First-principles data

optB86b-vdW run on orthorhombic CoNiGeSi [Pmn21], (010) surface plane, 15.8 Å thick film finished: WF = 4.81 eV
PBEsol run on Zn2STe [R3m], (11-20) surface, 8.1 Å film finished: specific surface energy = 0.26 J m⁻²
PBEsol run on vacancy-ordered double perovskite cesium hexachloroplatinate [Fm-3m], V_{Pt} (q = 0), 36-site supercell finished: calculated width of the largest electronic gap close to EF = 0.699 eV, calculated HOMO-LUMO gap = 0.699 eV; vs experiment: undoped Cs2PtCl6 (Fm-3m): optical gap = 2.16 eV (powder)
r²SCAN+D3(BJ) run on rhombohedral bismuth telluride, atomically thin sheet, 2-layer finished: EA = 4.38 eV; vs experiment: Bi2Te3 (R-3m): electron affinity = 5.2 eV
PBE run on Fe3Al, (110) film, about 8 Å thick finished: WF = 4.72 eV
PBE run on B1 scandium nitride, (110) surface plane, 9.6 Å thick film finished: mean NN distance = 2.120 Å, distance between the top and bottom atomic planes of the slab = 7.746 Å, separation of the closest pair of atoms = 2.095 Å
PBE run on TiMoC [I-4m2], (100) surface, 8.5 Å film finished: density of states within about 0.2 eV of the Fermi energy = 0.814 states/eV per atom
PBE run on trigonal In4Al2AsSb5 [P3m1], Ge_{Sb} (site 1 of 5), 1 in every 15 substituted finished: lattice constant a = 4.513 Å, c = 22.25 Å, average of the 4 shortest interatomic distances from the doping site = 2.584 Å, atomic volume change ΔΩ/Ω0 = -1.395 %
r²SCAN+D3(BJ) run on orthorhombic ordered Hf0.5Zr0.5O2 [Pmmn], (100) surface plane, 3.6 Å thick film finished: EA = 2.23 eV
PBE run on cubic strontium fluoride, (111) surface plane, 13.3 Å thick film finished: EA = 1.24 eV
HSEsol run on bismuth selenide (Bi2Se3), V_{Se} (q = 0) (3-fold site) in a sheet, 35-site supercell finished: calculated HOMO-LUMO gap = 0.801 eV
PBEsol run on griceite (lithium fluoride), Li_{i} (q = 0), 54-atom cell, Li-rich growth conditions finished: defect formation enthalpy ΔHf = 5.08 eV